crystal & symmetry & experiment & functional & net magnetic moment [μB per atom] \\
\hline
C$_{18}$H$_{18}$Eu$_{2}$N$_{2}$O$_{22}$ & P$\bar{1}$ & - & r2SCAN+rVV10 & 0.10 \\
Mn3Pd2Te8 & C2/m & - & r2SCAN+rVV10 & 0.00 \\
Cs$_{2}$AmBr$_{5}$ & Pnma & - & r2SCAN+rVV10 & 0.75 \\
ZrMnP & Pnma & net moment 0.633 μB/atom (at 50 K, by magnetometry, on a single crystal) & DFT (r2SCAN) & 0.70 \\
RbNp3O9 & P1 & - & r2SCAN+U & 0.00 \\
Tl$_{3}$Np$_{2}$PuSe$_{6}$ & C2/m & - & r2SCAN+rVV10 & 0.00 \\
Fr$_{2}$OsBrClF$_{4}$ & Fmm2 & - & DFT (r2SCAN) & 0.00 \\
MoMnCo$_{4}$ & F$\bar{4}$3m & - & DFT (r2SCAN) & 1.55 \\
LiCoCrO4 & C2/c & - & r2SCAN+U & 0.00 \\
Re$_{2}$O$_{3}$(PO$_{4}$)$_{2}$ & Pnma & - & DFT (r2SCAN) & 0.00 \\
CuMn$_{5}$(PO$_{4}$)$_{6}$ & P1 & - & r2SCAN+U & 0.50 \\
NaZr$_{2}$F$_{8}$ & C2/m & - & DFT (r2SCAN) & 0.09 \\
CoPdPt$_{4}$ & P4/mmm & - & DFT (r2SCAN) & 0.61 \\
AgTcCl$_{4}$ & P$\bar{1}$ & - & r2SCAN+rVV10 & 0.00 \\
MnScInS$_{3}$ & Pnma & - & DFT (r2SCAN) & 0.00 \\
Tl$_{2}$PuSnS$_{4}$ & P2/m & - & r2SCAN+rVV10 & 0.00 \\